First-principles data

[PET-OMat-S (machine-learned potential)] A15 Cr₃Si, As atom occupying a Si lattice site (AsSi), 1 in 8: substitution energy = 0.82 eV
[DFT-PBEsol] AgInBi intermetallic in Imm2, (100) face, 8.0 Å film: mean distance to the nearest neighbour = 2.866 Å, distance between the film's outermost nuclei = 7.263 Å, shortest distance between two atoms = 2.691 Å
[PET-OMat-S (machine-learned potential)] Fe in Fm-3m, (001) surface, 5.5 Å film: surface energy = 2.47 J/m2; vs observed: Fe (α (bcc), Im-3m): mean surface energy = 2.2 J/m²
[DFT-PBE] C54 TiSi₂: lattice constant a = 4.806 Å, lattice constant b = 8.267 Å, lattice constant c = 8.557 Å, density = 4.065 g/cm³, mean distance to the nearest neighbour = 2.541 Å, shortest distance between two atoms = 2.533 Å; vs observed: a = 4.8, b = 8.268, c = 8.552 Å (diffraction, on the paper's own axes), density = 4150 kg/m³ (orthorhombic)
[DFT-PBEsol] RuHfCaSrO₆ in I4̄: energy of formation = -2.66 eV/atom
[MACE-MPA-0 (machine-learned potential)] mercury magnesium selenide (HgMgSe₂) in P3m1: volume = 29.1 Å³/atom
[DFT (r2SCAN)] cubic ZnRbF₃, neutral H in an interstitial position (Hᵢ), 35-atom cell, from the pure elements: defect formation energy = 3.70 eV
[PBE+D3(BJ)] trigonal Se in P3₂21, substitutional Sb (SbSe), 1 in 27: lattice constant a = 4.066 Å, lattice constant c = 5.158 Å, mean distance from the doped site to its 2 nearest neighbours = 2.677 Å, change in volume per atom = 0.773 %